Task: estimate the DFT-r2SCAN result for MnIrPtZn [P4mm].
Answer: ρ 15.03 g/cc, energy relative to competing phases 62 meV per atom, E_coh per atom 4.87 eV atom⁻¹ and density of states at the Fermi energy 0.57 per eV per atom

Q: What does DFT-r2SCAN give for BeSiO3 [I-42d]?
A: The ρ is 2.77 g/cc, the energy relative to competing phases is 104 meV per atom and the E_coh per atom is 6.31 eV atom⁻¹.

Q: What does r2SCAN+U give for NaNiInF6 [P321]?
A: The ΔHf is -2.71 eV atom⁻¹.

In the lab, TlAgV2O6 (C2/c) shows a volume of 15.63 Å³/atom (diffraction).
Q: What does DFT-PBE give for TlAgV2O6 [C2/c]?
A: The mean atomic volume is 16.6 Å3/atom.

Experiment gives PbF2 (Pnma) a density of 8.24 g/cm³ (α, orthorhombic) and a cohesive energy of 244.2 kcal/mol (PbCl2 type).
Task: estimate the DFT-r2SCAN result for cotunnite-type PbF2.
Answer: ρ 8.50 g/cc, energy relative to competing phases -196 meV per atom and E_coh per atom 4.08 eV atom⁻¹

Task: estimate the DFT-r2SCAN result for Hf4Os5P3 [Amm2].
Answer: ρ 15.19 g/cc, energy relative to competing phases 359 meV per atom, E_coh per atom 6.85 eV atom⁻¹ and density of states at the Fermi energy 0.61 per eV per atom

Task: estimate the DFT-r2SCAN result for LiSmO2 [Pnma].
Answer: mean atomic volume 13.4 Å3/atom

Q: What does rev-vdW-DF2 give for BeZrTe [R-3m]?
A: The net magnetic moment μ is 0.00 μB/atom.